Calculated properties

Formula & Symmetry & Case & Theory & Theoretical minimum vertical band gap [eV] & experiment \\
\hline
K3Sb & P63/mmc & - & GW (G0W0@PBE) & 0.776 & band gap = 1.1 eV (hexagonal, Na3As type, n-type) \\
Cs2SeBr6 & No. 225 & (001) biaxial strain, ε = +1% & HSE06@PBE & 2.881 & - \\
Zr2CaSrO6 & No. 123 & - & DFT-r2SCAN & 4.194 & - \\
Hf2Zr3S7Se3 & P3m1 & +3% biaxial strain in the (0001) plane & HSE06@PBE & 2.101 & - \\
GeSi3O8 & No. 81 & (001) biaxial strain, ε_∥ = +2.4%, ε_⊥ = 0 & HSE06@PBE & 6.979 & - \\
SiO2 & P6222 & -1.2% biaxial strain in the (0001) plane & PBE0@PBE & 8.290 & unstrained SiO2 (P42/mnm): optical gap = 8.75 eV (single crystal, 290 K, optical absorption threshold) \\
Al3Ga2P2As3 & No. 44 & - & DFT-r2SCAN & 1.681 & - \\
YCl3 & No. 176 & [0001] axis strained uniaxially by -0.8% & HSE06@PBE & 5.400 & - \\